r2SCAN+rVV10 run on Cs6H4IBr [C2/m] finished: mean electron mass = 0.51 m_e
GAM run on monoclinic nickel diphosphide, (010)-plane biaxial strain: +3% finished: volume = 16 Å³/atom; vs observed: unstrained NiP2 (C2/c): volume = 14.59 Å³/atom (diffraction)
HSE06 run on CaMg2Te3 [Immm] finished: energy of formation = -1.2 eV/atom
HSE06+D3(BJ) run on magnesium metastannate [P21/m], (001) plane strained biaxially by +3%, remaining dimensions unchanged finished: computed band gap = 3.4 eV; vs observed: MgSnO3 (phase not stated): optical gap = 3.38 eV (film, direct allowed, spray-deposited from 1:1 Mg:Sn solution, annealed at 500 C, Tauc plot)
r2SCAN run on Sr2RuAlO6 [Fm-3m], (001)-plane biaxial strain: +0.5% (remark: not the ground state) finished: largest spin moment on one atom = 1.708 μB, energy relative to the unstrained cell = 0.613 meV/atom, mean in-plane stress, positive in tension = 1.697 GPa
rev-vdW-DF2 run on Sr4As2ClBr [P2/m] finished: volume = 32 Å³/atom
PBEsol+DMFT run on FeRh3Al2 [P4/mmm], uniaxial [100] strain of +1.5% finished: largest lasting moment of a d shell in the paramagnet = 2.967 μB, largest instantaneous moment of a d shell = 3.093 μB
PET-OMAD-S (machine-learned potential) run on SnGe5Si2 [Cmm2] finished: volume = 23 Å³/atom